DFT results

Compound & Symmetry & System & Method & Remark & Result & measured \\
\hline
orthorhombic Al$_3$AgTi$_2$ & #65 & (010) plane strained biaxially by +1.5%, remaining dimensions unchanged & PET-OMat-S (machine-learned potential) & without LO-TO splitting & highest phonon wavenumber at q = 0 (without LO–TO splitting) 311 1/cm & - \\
Ga7N2P2As3 & R3m & -0.75% biaxial strain in the (0001) plane & PBEsol & - & average volume per atom 18.4 Å3/atom & - \\
tetragonal ZnLaSi$_3$ & #119 & - & r2SCAN & - & c-axis resistivity–mean free path product 16.50 10⁻¹⁶ Ω m² & - \\
MgSO4 & Pmn21 & - & HSE06 & - & average volume per atom 10.8 Å3/atom & MgSO4 (Pnma): volume = 11.35 Å³/atom (293 K, diffraction) \\
LaIrSiO & P4/nmm & - & OFR2 & - & DOS within ~0.2 eV of E$_F$ 0.166 states/eV per atom & - \\
tetragonal MgSrRb$_2$Sb$_2$ & #115 & - & r2SCANh & - & calculated electronic band gap 1.84 eV & - \\
GeHf3C3Sn & Pmm2 & - & SCAN & - & DOS within ~0.2 eV of E$_F$ 0.430 states/eV per atom & - \\
Pb3ZnS3Se & P3m1 & - & HSE06 & - & calculated electronic band gap 1.56 eV & - \\
AgSb2Sn & P4mm & - & PET-OMat-S (machine-learned potential) & - & E$_{form}$ 0.17 eV/atom & - \\
orthorhombic TaGa$_2$SbO$_8$ & #65 & - & r2SCAN & - & low-frequency dielectric constant 23.4 & - \\
orthorhombic Al$_2$Ca$_2$S$_5$ & #46 & - & MS-B86bl & doubtful & directionally averaged hole effective mass (harmonic mean) 0.681 m_0 & - \\
hexagonal AlMoB$_4$ & #191 & -1.6% strain applied along the [1$\bar{1}$00] axis & r2SCAN & - & lowest optical-branch frequency at the BZ center (negative for an imaginary mode) 138.4 1/cm & - \\
tetragonal CrNbN & #129 & - & PBEsol & - & lowest optical-branch frequency at the BZ center (negative for an imaginary mode) 138.8 1/cm & - \\
cubic PdRb$_2$H$_6$ & #225 & at p = 3 GPa & HSE06 & - & calculated electronic band gap 4.31 eV & - \\
spinel silicon nitride & - & +3% strain applied along the [111] axis & HSE06+BSE & - & index of refraction at 589 nm (excitons included) 2.286 & unstrained Si3N4 (amorphous): refractive index = 2.05 \\
NaGaS2 & P-3m1 & - & PET-MAD-S 1.6 (machine-learned potential) & - & average volume per atom 18.7 Å3/atom & - \\
Zr2Co2Ag & Immm & - & PET-OMat-S (machine-learned potential) & - & bulk modulus B 135 GPa & - \\
trigonal TaW$_2$Si$_2$C$_5$ & #156 & - & HSE06 & - & average volume per atom 12.0 Å3/atom & - \\
cubic Lu$_3$MgO & #221 & - & PBEsol & - & bulk modulus B 81 GPa & - \\
hexagonal aluminum oxide & #194 & - & r2SCAN & - & unit-cell parameter a 3.007 angstrom; c lattice constant 11.52 angstrom; mass density 3.756 g/cm^3; mean nearest-neighbour distance 1.864 angstrom; shortest Al–X distance (X in the first shell) 1.736 angstrom; maximum first-shell bond length around aluminum 1.974 angstrom & a = 5.63 Å (χ), density = 3.35 g/cm³ (χ) \\
monoclinic ZrRb$_2$ClI$_3$Br$_2$ & #8 & - & r2SCAN & - & average volume per atom 39.2 Å3/atom & - \\
monoclinic SnCsF$_2$Br & #8 & -0.75% strain applied along the [010] axis & HSE06 & - & calculated electronic band gap 3.79 eV & - \\
tetragonal ordered K$_{1.5}$Na$_{0.5}$S & #115 & - & r2SCAN & - & average volume per atom 31.3 Å3/atom & - \\
rhombohedral Rh$_3$InSrBaO$_8$ & #160 & - & PBEsol & - & bulk modulus B 123 GPa & - \\
rhombohedral MnPbF$_6$ & #148 & - & r2SCAN & - & maximum local spin moment 2.575 μB & - \\
CrSi2-type tantalum digermanide & - & at p = 20 GPa & PBEsol & without LO-TO splitting & highest phonon wavenumber at q = 0 (without LO–TO splitting) 291 1/cm & - \\
HfSi3C4 & P-4m2 & - & PET-MAD-S 1.6 (machine-learned potential) & - & E$_{form}$ -0.21 eV/atom & - \\
SiC & P3m1 & +1.5% biaxial strain in the (11-20) plane & BEEF-vdW & without LO-TO splitting & highest phonon wavenumber at q = 0 (without LO–TO splitting) 882 1/cm & unstrained SiC (3-layer polytype, F-43m): highest zone-centre phonon = 795 cm⁻¹ (Raman) \\
chalcopyrite silver aluminium sulfide & - & at p = 1.5 GPa & WC & - & calculated minimum direct band gap 1.897 eV & AgAlS2 (chalcopyrite, I-42d) at ambient pressure: band gap = 3.13 eV \\
2H-barium nickelate & - & -3% strain applied along the [0001] axis & HISS+SOC & without LO-TO splitting & highest phonon wavenumber at q = 0 (without LO–TO splitting) 722 1/cm & - \\
monoclinic ordered Ga$_{0.5}$Al$_{0.5}$P & #12 & at p = 0.5 GPa & PET-OMat-S (machine-learned potential) & - & average volume per atom 21.1 Å3/atom & - \\
YCuS2 & P3m1 & - & r2SCAN & - & electron effective mass 0.76 m_0 & - \\